Computed values

Task: estimate the vdW-DF2 result for RbCdInI4Br2 [C2] (-0.75% biaxial strain in the (001) plane) (remark: doubtful: it relaxed to a cell whose proportions differ from the given one's by over 8%).
Answer: volume per atom 44.5 Å³ per atom

Task: estimate the DFT-PBEsol result for MoAg [Pm-3m].
Answer: volume per atom 16.0 Å³ per atom

Task: estimate the MACE-MPA-0 (machine-learned potential) result for Cu2CoSnS4 [Fmm2] (-2% uniaxial strain along [010]).
Answer: volume per atom 19.4 Å³ per atom
As measured, unstrained Cu2CoSnS4 (I-42m) has a volume of 19.63 Å³/atom (diffraction).

Task: estimate the DFT-PBEsol result for ordered Mg0.5Hg0.5Se [C2/c].
Answer: volume per atom 24.2 Å³ per atom